Computed values

## HfSe2, sheet
PET-MAD-S 1.6 (machine-learned potential) results
in-plane ⟨Y_2D⟩: 62.33 N/m

## CrMoSi2 (space group No. 4)
PET-OMat-S (machine-learned potential) results
remark: without LO-TO splitting
highest Γ-point phonon frequency: 443 cm^-1

## xenotime YPO4, F_O, 1-in-24 replacement
r2SCAN results
net spin magnetic moment per cell: 1 Bohr magnetons
maximum site-projected spin moment: 0.124 Bohr magnetons

## Mg3CdSe2Te2 (space group No. 35)
PBE results
transverse acoustic velocity v_T in polycrystalline form: 1.881 km/s
elastic-constant Debye temperature T_D: 200.0 K

## CrAsBr (space group P3m1), Se substituting for Br, 1 in 9
rev-vdW-DF2 results
DOS near E_F (about ±0.4 eV): 0.566 states/eV per atom
spin polarization near the Fermi level: 59.29 %
net spin magnetic moment per cell: 17.38 Bohr magnetons
maximum site-projected spin moment: 2.560 Bohr magnetons

## WTeS (space group No. 12)
HSE06@PBE results
calculated smallest valence-to-conduction band gap at the same k-point: 1.531 eV

## VNbTa2N4 (space group No. 8), v_Ta× (site 1 of 2), supercell of 24 atoms
LDA results
DOS near E_F (about ±0.4 eV): 0.307 states/eV per atom
spin polarization near the Fermi level: 13.82 %
net spin magnetic moment per cell: 0.968 Bohr magnetons
maximum site-projected spin moment: 0.684 Bohr magnetons

## ordered Ta0.5Nb0.5C (space group No. 187), (11-20) face, film thickness 7.3 Å
RPBE results
calculated E_g: 0.00 eV

## IrMn3 (space group No. 194), (0001) face, film thickness 6.0 Å
PBEsol results
remark: doubtful
DOS near E_F (about ±0.2 eV): 1.685 states/eV per atom

## ordered Mg0.25Zn0.75O (space group No. 8), Cu_Mg (site 2 of 2), 1-in-4 replacement
HSE06+D4 results
remark: doubtful
calculated maximum bandgap in the neighbourhood of the Fermi energy: 2.637 eV
experiment: Mg0.25Zn0.75O (alloy, wurtzite, P63mc): band gap 3.8 eV (film, 300 K, optical absorption)

## BaCl2 (space group No. 189), (10-10) face, film thickness 6.9 Å
HSE06@PBE results
calculated smallest valence-to-conduction band gap at the same k-point: 6.680 eV

## Mo2WTaSi8 (space group No. 35), (010) face, film thickness 7.9 Å
PBE results
work function φ: 4.37 eV

## ordered SrSe0.5S0.5 (space group No. 123)
r²SCAN+D3(BJ) results
volume per atom: 28.8 A^3/atom

## AlSc2Y2N5 (space group No. 166), V_Sc×, supercell of 30 atoms
PBEsol results
remark: doubtful: the moment doesn't fit the electron count, so bands are partly filled on this k-mesh
net spin magnetic moment per cell: 1.933 Bohr magnetons
maximum site-projected spin moment: 0.216 Bohr magnetons

## ordered Mg0.75Zn0.25O (space group No. 123)
r²SCAN+D4 results
volume per atom: 9.3 A^3/atom

## Ta2O5, (010) thin film, thickness ~13 Å, Se replacing the outermost O atoms
HSE03 results
remark: doubtful: this k-mesh is coarse for a metal
work function φ: 4.36 eV

## Pb3SnSe4 (space group No. 221)
AM05 results
mixing energy relative to PbSe and SnSe in the Fm-3m structure: 5.605 meV per atom

## WSeTe (space group No. 164)
HSE06@PBE results
calculated E_g: 0.95 eV

## Ni2Pt2MoTi (space group No. 8), (010) face, film thickness 6.8 Å
LDA results
work function φ: 4.43 eV

## TiHf2S6 (space group No. 12), 2D sheet, 2 layers thick
PBE+D3(BJ) results
valence band maximum below the vacuum level: 6.13 eV

## NbTaMgO6 (space group No. 113), Mo_Nb, 1-in-4 replacement
r2SCAN results
a: 4.709 Å
c-axis lattice parameter: 9.213 Å
doped-site bond distance d_avg, averaged over the 6 nearest neighbours: 1.976 Å
relative change in volume per atom: -0.471 %

## NbTaLi2O6 (space group No. 146)
GW (G₀W₀@PBEsol) results
calculated E_g: 5.14 eV

## Al3Ti4Si4Ge (space group No. 5)
PBE results
DOS near E_F (about ±0.4 eV): 0.656 states/eV per atom
mixing energy relative to TiSiGe and TiAlSi in the Fdd2 structure: -13.15 meV per atom

## HfZr3O8 (space group P1)
PBEsol results
mean interatomic distance between zirconium and its 7 nearest neighbouring atoms: 2.152 Å